Calculated properties

[PBE0+D3(BJ)] cubic perovskite TiCaO3, neutral antisite Ti on the Ca sublattice, 40-atom simulation cell (remark: doubtful): calculated largest eigenvalue gap in the neighborhood of the Fermi level = 2.099 eV, total magnetic moment per cell = 2 μB [observed: undoped TiCaO3 (orthorhombic perovskite, Pnma): band gap = 3.5 eV]
[PBEsol] nickel selenide NiSe2 (Pa-3, #205), neutral Ni vacancy, 24-atom supercell, Ni-rich conditions: formation enthalpy = 1.08 eV
[PBE] AuBe5-type ZrNi5 (F-43m), neutral Ni-on-Zr antisite, 24-atom cell (remark: doubtful): density of states within about 0.4 eV of the Fermi energy = 1.410 states/eV per atom, electron spin polarization in an energy window around E_F = -10.94 %
[MACE-MPA-0 (machine-learned potential)] gallium aluminum oxide GaAl3O6 (R3, #146), neutral Al vacancy (site 3 of 3), 40-atom cell, μ_i = μ_i(pure element): formation enthalpy = 11.93 eV
[PBEsol] hafnium zirconium titanium oxide HfZr2TiO8 (C222, #21), N at the O position (next to 1 Hf and 2 Zr), with 12.5% nitrogen: total magnetic moment per cell = 1 μB, maximum spin magnetic moment on a single atom = 0.475 μB
[r2SCAN] Si4Ge3C (P-43m) (remark: doubtful: it includes the strain energy of another functional's geometry): formation energy from the elements = 0.22 eV per atom
[PBEsol] MnFe2Ni9 (P-3m1), (0001) surface, 12.1 Å film: E_surf = 2.44 J m⁻²
[r2SCAN] Ta3NbO10 (Cm): excess enthalpy over a mechanical mixture of Cmmm Ta2O5 and Cmmm Nb2O5 = -0.190 meV/atom
[PBE+D3(BJ)] V2CO2 (I-4m2, #119): net magnetization = 0.16 Bohr magnetons per atom
[LDA] yttrium scandium indium nitride Y2Sc2InN5 (C2/m, #12): electron effective mass = 0.35 m0
[PBEsol] SnSi2Ge3 (I-4m2, #119), (100) surface, H-capped slab of thickness 6.1 Å: nucleus-to-nucleus film thickness excluding hydrogen atoms = 4.140 angstrom, minimum pair distance r_min (H atoms omitted) = 2.384 angstrom
[r2SCAN+rVV10] V2MoO8 (Cm), sheet, 2 layers: electron effective mass = 1.08 m0
[PBE+SOC] InI (Cmcm), (010) surface, 6.2 Å film: E_vac − E_CBM = 2.70 eV
[PBE] hafnium zirconium oxide HfZrO4, film, in (001) orientation,, t_film ≈ 7 Å, surface ∥ parent {100}_tet: E_vac − E_VBM = 5.78 eV
[PBE+D3(BJ)] niobium tungsten sulfide NbWS4 (P-6m2, #187), neutral Nb vacancy, 24-atom simulation cell: mean radial shift ⟨Δr⟩ of the defect's first neighbours (negative if inward) = 0.027 angstrom, maximum host-atom displacement Δr_max = 0.060 angstrom
[MACE-MPA-0+D3(BJ) (machine-learned potential)] wurtzite MgO (P63mc), In substituting for Mg, 1 in 18: ΔE_sub = 3.38 eV
[HSE06@PBE] WSeTe (P63mc, #186), nanosheet, 2L (remark: doubtful): E_vac − E_CBM = 4.15 eV
[r2SCAN] wurtzite InN (P63mc), (10-10) surface, 9.2 Å film: E_surf = 1.42 J m⁻²
[mBJ] indium gallium aluminum nitride In2GaAlN4 (I-4, #82), Cd at the Ga position, substitution level 1/4: maximum spin magnetic moment on a single atom = 0.199 μB
[PBEsol] sodium lithium zinc telluride NaLiZn3Te4 (P-43m, #215): volume per atom = 27.1 A^3/atom
[PET-OMat-S (machine-learned potential)] AlGa2AsSb2 (P3m1, #156), (11-20) surface, 8.6 Å thin film: E_surf = 0.46 J m⁻²
[r2SCAN+D3(BJ)] γ-GaSe (R3m, #160): volume per atom = 24.5 A^3/atom [observed: GaSe (P63/mmc): volume = 24.13 Å³/atom (diffraction)]
[AM05] L12 Fe3Ga (Pm-3m), Zn substituting for Ga, 25% Zn: density of states within about 0.4 eV of the Fermi energy = 0.665 states/eV per atom, electron spin polarization in an energy window around E_F = -27.85 %, total magnetic moment per cell = 27.9 μB, maximum spin magnetic moment on a single atom = 2.358 μB
[r2SCAN] AlB2-type ZrB2 (P6/mmm), neutral Zr vacancy, 24-atom cell: mean radial shift ⟨Δr⟩ of the defect's first neighbours (negative if inward) = -0.003 angstrom, maximum host-atom displacement Δr_max = 0.018 angstrom
[PBEsol] GaAlBi2 intermetallic (P3m1, #156), (11-20) surface, 8.9 Å thin film: calculated E_g (direct) = 0.759 eV
[PBE] CsCl-type AgLi, (110) surface, 13.2 Å thin film (remark: doubtful: it includes the strain energy of another functional's geometry): E_surf = 0.61 J m⁻²
[LDA] MoSi2-type PdZr2 (I4/mmm, #139): density of states within about 0.2 eV of the Fermi energy = 0.678 states/eV per atom, mean Fermi velocity ⟨v_F⟩ = 4.250 10⁵ m/s
[PBE+U] CoF3 (R-3c), (10-10) surface, 7.4 Å film (remark: not the ground state): E_vac − E_CBM = 6.73 eV
[PBE] cesium yttrium zinc telluride CsYZnTe3 (Cmcm, #63): formation energy from the elements = -1.12 eV per atom
[PBEsol] In3PSb2 (Imm2): a-axis length = 4.458 angstrom, b-axis length = 13.38 angstrom, lattice parameter c = 6.290 angstrom, ρ = 5.478 g cm⁻³, average nearest-neighbor distance ⟨d_NN⟩ = 2.643 angstrom, minimum distance between any two atoms = 2.550 angstrom
[PET-OMat-S (machine-learned potential)] CaBe2AsP (C2/m): arithmetic mean of the Voigt and Reuss shear moduli = 49.48 GPa, VRH Young's modulus = 121.3 GPa, Γ-point frequency of the computational cell's topmost phonon branch = 514.5 cm-1, excess enthalpy over a mechanical mixture of P-3m1 CaBe2P2 and P-3m1 CaBe2As2 = 4.160 meV/atom, polycrystalline Poisson's ratio ν (Hill average) = 0.226, longitudinal acoustic velocity (polycrystalline average) = 6.597 km/s
[PET-MAD-S 1.6+D3(BJ) (machine-learned potential)] rubidium lanthanum fluoride RbLaF4 (R-3m, #166): arithmetic mean of the Voigt and Reuss shear moduli = 25.52 GPa, VRH Young's modulus = 65.13 GPa, elastic modulus C11 = 97.04 GPa, elastic modulus C12 = 42.80 GPa, elastic modulus C13 = 25.45 GPa, elastic modulus C33 = 67.81 GPa